Calculated properties

AlB2-type MgB2
functional: DFT (PBEsol)
volume per atom: 9.5 A^3/atom
measured: volume = 9.68 Å³/atom (diffraction)

hexagonal YAlO3
functional: r2SCAN+D4
volume per atom: 11.7 A^3/atom
measured: volume = 12.34 Å³/atom (diffraction)

Ba6SbB3S12 in P21/c
functional: r2SCAN meta-GGA
volume per atom: 26.1 A^3/atom
measured: volume = 25.59 Å³/atom (293 K, diffraction)

BaMn2As2 in I4/mmm, no. 139
functional: revTPSS
volume per atom: 21.8 A^3/atom

cubic BaTiO3
functional: BEEF-vdW
volume per atom: 13.1 A^3/atom
measured: volume = 12.87 Å³/atom (diffraction)

Nowotny–Juza LiCdP
functional: revPBE+D3
volume per atom: 17.7 A^3/atom

YAu2 in I4/mmm, no. 139
functional: PBE+D3
volume per atom: 20.4 A^3/atom

trigonal Se in P3221, no. 154
functional: HSE06 hybrid DFT
volume per atom: 33.2 A^3/atom
measured: volume = 27.26 Å³/atom (diffraction)

B2 RuGa in Pm-3m, no. 221
functional: vdW-DF-cx
volume per atom: 13.5 A^3/atom
measured: volume = 13.64 Å³/atom (diffraction)

Zn2MoO4(SeO3) in P21
functional: DFT (PBEsol)
volume per atom: 13.9 A^3/atom
measured: volume = 13.87 Å³/atom (293 K, diffraction)

monoclinic WO2 in P21/c
functional: DFT (PBEsol)
volume per atom: 11.0 A^3/atom
measured: volume = 11.09 Å³/atom (diffraction)

NdAlGe in I41md, no. 109
functional: revPBE+D3
volume per atom: 21.4 A^3/atom

Rb3Sb2Br9 in P-3m1, no. 164
functional: HSE06 hybrid DFT
volume per atom: 38.4 A^3/atom
measured: volume = 37.89 Å³/atom (diffraction)

KAsSe2 in Cc, no. 9
functional: optB88-vdW
volume per atom: 30.8 A^3/atom
measured: KAsSe2 (P1): volume = 30.79 Å³/atom (diffraction)

yellow-phase CsSnI3 in Pnma
functional: vdW-DF3-opt2
volume per atom: 42.9 A^3/atom
measured: volume = 43.59 Å³/atom (300 K, diffraction)

A15 Nb3Pb
functional: rev-vdW-DF2
volume per atom: 19.0 A^3/atom
measured: volume = 18.30 Å³/atom (diffraction)

Ba3Dy2P4S16 in Pbcn, no. 60
functional: B3LYP
volume per atom: 27.2 A^3/atom
measured: volume = 24.72 Å³/atom (293 K, diffraction)

NaIn(TeO3)2 in Pbca, no. 61
functional: r2SCAN0
volume per atom: 14.8 A^3/atom
measured: volume = 14.96 Å³/atom (298 K, diffraction)

CaBi2 in Cmcm
functional: rVV10
volume per atom: 31.9 A^3/atom
measured: volume = 30.82 Å³/atom (diffraction)

alpha-As2Te3
functional: rev-vdW-DF2
volume per atom: 28.8 A^3/atom
measured: volume = 28.47 Å³/atom (diffraction)

NiSO4·H2O in C2/c
functional: revTPSS
volume per atom: 9.7 A^3/atom
measured: volume = 9.52 Å³/atom (273 K, diffraction)

Cs3Bi2I6Cl3 in P-3m1, no. 164
functional: rVV10
volume per atom: 42.3 A^3/atom

tetragonal Fe2B in I4/mcm, no. 140
functional: r2SCAN meta-GGA
volume per atom: 9.2 A^3/atom
measured: volume = 9.24 Å³/atom (diffraction)

Tl6SeI4 in P4/mnc, no. 128
functional: BLYP
remark: it relaxed far from the starting structure
volume per atom: 50.7 A^3/atom
measured: volume = 37.04 Å³/atom (diffraction)